DFT results

- La3Ru2Pb3 (C2/m, monoclinic): PBEsol V/N 26.0 Å³ per atom
- Mo2Co3Al (P63/mmc, hexagonal): PET-OMat-S (machine-learned potential) V/N 12.4 Å³ per atom
- K3SeO4F (I4/mcm, tetragonal): r²SCAN V/N 16.8 Å³ per atom
- C2H6Se6 (P21/c, monoclinic): rVV10 V/N 18.4 Å³ per atom
- PbHgSe2 (R-3m, rhombohedral): r²SCAN V/N 26.5 Å³ per atom
- niobium tetrafluoride (I4/mmm, tetragonal), +2% biaxial strain in the (001) plane: r²SCAN+D3(BJ) V/N 13.6 Å³ per atom
- VPd3 (Pm-3m, cubic), spins parallel: r²SCAN V/N 14.7 Å³ per atom [experimental value: VPd3 (I4/mmm): volume 14.34 Å³/atom (diffraction)]
- tantalum disulfide (R-3m, rhombohedral), -2% uniaxial strain along [0001]: rev-vdW-DF2 V/N 19.0 Å³ per atom [experimental value: unstrained TaS2 (Fmm2): volume 35.06 Å³/atom (diffraction)]
- Pd4In2SnSb (Pm): MACE-MPA-0 (machine-learned potential) (remark: doubtful: it relaxed to a cell whose proportions differ from the given one's by over 8%) V/N 19.7 Å³ per atom
- SnWO5 (C2, monoclinic), +1% uniaxial strain along [010]: r²SCAN V/N 12.0 Å³ per atom
- ordered Ag2Si0.5Ge0.5SeTe2 (Cm, monoclinic): r²SCAN V/N 28.9 Å³ per atom
- Li2CdGeSe2Te2 (Fmm2, orthorhombic): PET-OMAD-S+D3(BJ) (machine-learned potential) V/N 25.6 Å³ per atom
- gallium phosphate (I41/a, tetragonal), at 6 GPa: HSE06 V/N 10.4 Å³ per atom [experimental value: GaPO4 (P3121) at ambient pressure: volume 12.60 Å³/atom (173 K, diffraction)]
- CrRhPd6 (P4/mmm, tetragonal), -1% biaxial strain in the (110) plane: r²SCAN (remark: doubtful) V/N 14.6 Å³ per atom
- ZnNiO2 (Pmmm): PET-OMat-S (machine-learned potential) V/N 9.8 Å³ per atom
- Ba2IrPtO6 (Fm-3m, cubic): MS0 V/N 13.5 Å³ per atom
- Ga2Al2B3Sb7 (R3m): MACE-MPA-0 (machine-learned potential) V/N 24.5 Å³ per atom
- BaNa2GeSSe3 (P1, triclinic): HSE06 V/N 26.5 Å³ per atom
- Al3B3N3SbP2 (P31m, trigonal), +0.75% biaxial strain in the (0001) plane: HSE06 V/N 12.4 Å³ per atom
- Li2CdSiS2Te2 (C2, monoclinic): SG4 V/N 24.2 Å³ per atom
- orthorhombic CaZrO3 (Pnma), at 8 GPa: HSE06 V/N 12.3 Å³ per atom [experimental value: CaZrO3 (Pnma) at ambient pressure: volume 12.87 Å³/atom (diffraction)]
- hafnium pentatelluride (Cmcm, orthorhombic): r²SCAN+D3(BJ) V/N 33.5 Å³ per atom [experimental value: volume 32.95 Å³/atom (diffraction)]
- Ba2NiPtRu2Ge4 (P-4m2, tetragonal), +1.5% biaxial strain in the (001) plane: PET-MAD-S 1.6 (machine-learned potential) V/N 21.7 Å³ per atom
- LiTiPO (Pmma, orthorhombic): PET-OMat-S (machine-learned potential) V/N 14.7 Å³ per atom